Calculated properties

PET-MAD-S 1.6+D3(BJ) (machine-learned potential) gives a neutral S vacancy (VS) (site 2 of 2) in ordered PtS0.8Se1.2 (P-3m1, #164) (45-atom cell, from the pure elements) a ΔEf of 2.33 eV. LDA+U gives BaMnO6W (P312, #149) a maximum spin magnetic moment on a single atom of 2.843 μB. DFT (r2SCAN) gives a (001) slab of O2Pb (Pnma, #62) (5.6 Å film) an electron affinity (EA) of 7.15 eV. SOGGA11 gives SrPt2In2 (P21/m) a mean density of states in a window of roughly ±0.4 eV centred on EF of 0.466 states/eV per atom. DFT (LDA) predicts that Bi2C3N6 (R-3c) has a calculated band gap of 1.97 eV. hybrid DFT (HSE06) gives O2Ti (P6222, #180) a calculated band gap of 5.06 eV. As measured, O2Ti (anatase, I41/amd) has a band gap of 3.2 eV. hybrid DFT (HSE06) predicts that a Sn-on-Sb substitution (SnSb) (next to 3 Ag) in AgAuBa2Sb2 (P-6m2, #187) (1 in 8) has a substitution energy of 1.33 eV. DFT (LDA) predicts that HfPRh (P31m, #157) has a mean density of states in a window of roughly ±0.4 eV centred on EF of 0.480 states/eV per atom. hybrid DFT (HSE06) gives Ir3W (Pm-3m, #221) a mean density of states in a window of roughly ±0.4 eV centred on EF of 0.571 states/eV per atom. hybrid DFT (HSE06) predicts that a (001) slab of PdV (P4/nmm, #129) (5.9 Å film) (remark: doubtful) has a mean density of states in a window of roughly ±0.2 eV centred on EF of 0.776 states/eV per atom. DFT (PBEsol) predicts that a Sr-on-Cd substitution (SrCd) in zinc-blende CdTe (1 in 16) has a lattice parameter a of 6.542 Å, a doped-site bond distance d_avg, averaged over the 4 nearest neighbours of 3.132 Å and a volumetric strain based on volume per atom of 2.484 %. PET-OMAD-S (machine-learned potential) gives a (100) slab of Ag3BaSb2 (C2/m, #12) (7.9 Å film) a surface energy per unit area of 0.69 J m⁻². DFT (r2SCAN) gives a (100) slab of Hf2RuSi2 (P4/mbm, #127) (12.5 Å film) a work function Φ of 4.17 eV. DFT (r2SCAN) gives Co substituting for Ni in MnNiZn6 (P4/mmm) (1 in 4) a substitution energy of 0.48 eV. DFT (r2SCAN) gives a Se-on-P substitution (SeP) (site 1 of 3) in ordered AlP0.5Sb0.5 (Cm, #8) (11.1% Se) a lattice parameter a of 13.62 Å, a b lattice parameter of 4.142 Å, a unit-cell parameter c of 11.62 Å, a doped-site bond distance d_avg, averaged over the 4 nearest neighbours of 2.594 Å and a volumetric strain based on volume per atom of 0.481 %. HSE06+D3 gives a two-dimensional structure of S4SnTe (C2/m, #12) (1 layer) an ionisation energy of 6.27 eV. DFT (PBEsol) gives Cs2CaSe2 (Ibam) an average electron effective mass of 0.30 m0. hybrid DFT (HSE06) gives a film with its surfaces parallel to the (10-10) planes of AsHfRh (about 11 Å thick (on the ordered crystal's own axes), with Zr for the outermost Hf) a mean density of states in a window of roughly ±0.2 eV centred on EF of 0.355 states/eV per atom. DFT (PBEsol) gives a (110) slab of Ag2O2Pd (C2/m, #12) (8.5 Å film) a work function Φ of 5.68 eV. DFT (PBEsol) gives a (100) slab of SbZr2 (I4/mmm, #139) (6.1 Å film) a mean density of states in a window of roughly ±0.2 eV centred on EF of 1.412 states/eV per atom. HSE12s predicts that a neutral Mn-on-Al antisite (MnAl) in AlAu2Mn (P4/mmm, #123) (32-atom cell) (remark: not the ground state) has a mean density of states in a window of roughly ±0.4 eV centred on EF of 0.275 states/eV per atom, an electron spin polarization in an energy window around EF of -18.65 %, a total magnetic moment per cell of 40.58 μB and a maximum spin magnetic moment on a single atom of 4.569 μB. DFT (r2SCAN) predicts that a (11-20) slab of CsPo (P63/mmc, #194) (12.4 Å film) has a calculated band gap of 0.00 eV. hybrid DFT (HSE06) predicts that Ba3S7Ti2 (I4/mmm, #139) has a calculated largest energy gap near the Fermi level of 0.615 eV and a calculated ε(lowest unoccupied) − ε(highest occupied) of 0.615 eV. DFT (LDA) predicts that Ca5Sc3 (Cmmm, #65) has a V/N of 29.9 Å3/atom. DFT (PBEsol) predicts that Ti3Ni2Si4 (C2/m) has a V/N of 13.3 Å3/atom. DFT (PBEsol) gives a neutral Ca vacancy (VCa) in BiCa2O4 (Fd-3m, #227) (56-atom cell) a mean density of states in a window of roughly ±0.4 eV centred on EF of 0.320 states/eV per atom. DFT (PBEsol) predicts that fluorite O2Pu has a lattice parameter a of 5.315 Å. In the lab, it shows a = 5.396 Å (298 K). BEEF-vdW predicts that a neutral Sc vacancy (VSc) (14-fold site) in Ag2PdSc3 (P4/mmm, #123) (24-atom cell, from the pure elements) (remark: doubtful: it includes the strain energy of another functional's geometry) has a ΔEf of 1.60 eV. hybrid DFT (HSE06) predicts that Mo substituting for Ti in Ti3Ni (Pm-3n) (1 in 24) has a mean density of states in a window of roughly ±0.4 eV centred on EF of 0.800 states/eV per atom. DFT (PBEsol) gives a (100) slab of Ca4InPd (C2/c, #15) (8.5 Å film) a surface energy per unit area of 0.64 J m⁻². hybrid DFT (HSE06) predicts that AuInNi2 (I-4m2, #119) (remark: doubtful: it includes the strain energy of another functional's geometry) has an enthalpy of formation of -0.05 eV per atom. MGGAC predicts that a (11-20) slab of MgNi2Si2Y (P-3m1, #164) (8.1 Å film) has a work function Φ of 4.23 eV.